r2SCAN+U gives the (110) facet of nickel pyrophosphate in No. 12 (2 O termination above Ni) a surface energy per unit area of 0.6 J/m².

r2SCAN+rVV10 gives Pb2CdI6 in No. 162 a calculated electronic band gap of a single layer of 2.87 eV, a calculated monolayer direct band gap of 3.11 eV and a calculated SOC-included band gap Eg of the monolayer of 2.43 eV.

r2SCAN with HSE06 band edges predicts that a P_Se center in pyrite-type MgSe2 in No. 205 (Δμ at the growth limit of lowest defect ΔHf) has a defect formation energy at the valence band maximum (q = -1) of 3.40 eV.

DD-RSH-CAM predicts that a v_O center in K2CdO2 in No. 60 (remark: further charges may be stable) has a (+1/+2) CTL above the VBM of 2.09 eV, a (+1/+2) CTL below the CBM of 2.25 eV, a (0/+1) CTL above the VBM of 2.90 eV and a (0/+1) CTL below the CBM of 1.43 eV.

When SrTiO3 (cubic perovskite, Pm-3m) is measured, the ionisation energy is 7.5 eV ((001) face, photoelectron spectroscopy). DFT-r2SCAN predicts that the (101) facet of strontium titanate in No. 74 (O termination above Ti2O2, from the bulk band edges) has a valence band maximum below the vacuum level of 6.6 eV.

DFT-r2SCAN predicts that a v_Pd⁰ center in SrPd in No. 63 (palladium-rich environment) has an E_f (unrelaxed) of 1.19 eV and a variation of the total magnetic moment of 0.0 μ_B.

r2SCAN with HSE06 band edges gives a Mo_Y center in Y6MoO12 in No. 148 (Δμ at the growth limit of lowest defect ΔHf) (remark: further charges may be stable) a formation energy for EF in the middle of the band gap of -1.48 eV.

r2SCAN+rVV10 predicts that the (001) facet of MnAl2Te4 in No. 121 (a half-occupied layer of Mn termination above 2 Te, from the bulk band edges) has a valence band maximum below the vacuum level of 5.9 eV.

DFT-r2SCAN gives the (10-11) facet of NaYbS2 in No. 166 (a half-occupied layer of Na termination above S) a surface energy per unit area of 0.8 J/m².

r2SCAN+rVV10 gives the (111) surface of TlHgAsS3 in Cmce (ending in S over TlS, from the bulk band edges) an electron affinity of 4.0 eV.

r2SCAN with HSE06 band edges predicts that Si on Al's site in chalcopyrite GaAlAs2 in I-42d (in the growth that favours it most) has a formation energy for EF in the middle of the band gap of 0.47 eV.

r2SCAN+rVV10 with HSE06 band edges gives an In_Cd center in Ag2CdSiTe4 in No. 121 (Δμ at the growth limit of lowest defect ΔHf) a defect formation energy at the valence band maximum (q = +1) of 0.10 eV, a defect formation energy at the valence band maximum (q = 0) of 1.09 eV and a defect formation energy at the valence band maximum (q = -1) of 2.17 eV.

DFT-r2SCAN gives the (110) facet of La5Ir4Sn10 in No. 127 (La termination above 4 Sn) a work function φ of 3.8 eV.

r2SCAN with HSE06 band edges predicts that a N_Se center in AgCuHgSiSe4 in No. 82 (Δμ at the growth limit of lowest defect ΔHf) has a defect formation energy at the valence band maximum (q = +1) of 3.85 eV, a defect formation energy at the valence band maximum (q = 0) of 3.63 eV and a defect formation energy at the valence band maximum (q = -1) of 3.68 eV.

DFT-r2SCAN gives the (010) facet of Zr2TaC2 in No. 15 (Zr termination above ZrC2) a direction-averaged surface stress (tensile positive) of 0.7 N/m.

r2SCAN+U gives a statistically disordered mixed crystal of V0.5Ti1.5O3 in No. 15 (remark: The cell didn't keep the structure that is given, since the atoms of one kind of site moved 0.10 Å together, so its values are those of a distorted form) an average V–O bond length of 2.11 Å and an average Ti–O bond length of 2.05 Å.

DFT-HSE06 gives the (001) facet of Ho2ZnS4 in No. 62 (Zn termination above a half-occupied layer of S, S and 4 Ho, from the bulk band edges) (remark: 4f levels left out) an electron affinity of 3.4 eV.

r2SCAN with HSE06 band edges predicts that Li on In's site in bixbyite In2O3 in Ia-3 (site 24d at 0.28 0 0.25, in the growth that favours it most) has a formation energy for EF in the middle of the band gap of 3.22 eV.

DFT-r2SCAN predicts that the (101) facet of PrCo2B2C in No. 139 (a half-occupied layer of Pr termination above Co) has a work function φ of 2.3 eV.

r2SCAN+rVV10 gives a random alloy of Ge0.486Sr0.514Te in Fm-3m a ΔH_mix of 79.0 meV atom⁻¹, an Ω (regular solution model) of 0.632 eV per shared site, a ρ_calc of 5.21 g/cm³ and a departure of the cell volume from Vegard's law (positive if larger) of 5.3 %.

DFT-r2SCAN gives the (20-1) facet of Cu2Ga2SeS3 in No. 5 (S termination above Ga, from the bulk band edges) a valence band maximum below the vacuum level of 5.3 eV.

DFT-r2SCAN gives the (100) facet of MgZrN2 in No. 141 (MgZrN2 termination above MgZrN2) a direction-averaged surface stress (tensile positive) of 3.2 N/m.

r2SCAN+rVV10 with HSE06 band edges predicts that Mg vacancy in LaMg3Bi3 in R-3 (in the growth that favours it most) has a defect formation energy at the valence band maximum (q = 0) of 1.91 eV, a defect formation energy at the valence band maximum (q = -1) of 1.93 eV and a defect formation energy at the valence band maximum (q = -2) of 1.97 eV.

r2SCAN+U gives the (101) facet of KMnF4·H2O in No. 15 (K termination above FH) a height of occupied surface states above the valence-band maximum (VBM) of 0.36 eV and a direction-averaged surface stress (tensile positive) of -0.3 N/m.